Simulation summary

Compound, Space group, System, experimental value, Functional, Atomic volume [A^3/atom]
ErCrCoSi2, P4/nmm, -, -, r²SCAN, 15
diiron nitride, P-1, -, Fe2N (P-31m): volume = 9.75 Å³/atom (diffraction), r²SCAN, 10
LaSbTe3, Pm, -, -, r²SCAN+rVV10, 32
AgPt2S3, C2/m, -, -, r²SCAN, 19
LiAg2VO4, Pna21, -, -, r²SCAN, 13
Pd4Cu5, P-3m1, no spin, -, r²SCAN, 13
SrAuSnF7, Pma2, -, -, r²SCAN, 15
Ga3VO6, R3, -, -, r²SCAN+U, 10
BaCa2V18O48, P-1, -, -, r²SCAN+U, 14
CuIn2GeO6, P21/m, -, -, r²SCAN, 12
Cd9Br16, R-3, -, -, r²SCAN+rVV10, 28
Sc2Pd5Bi3, P4/mmm, -, -, r²SCAN+rVV10, 22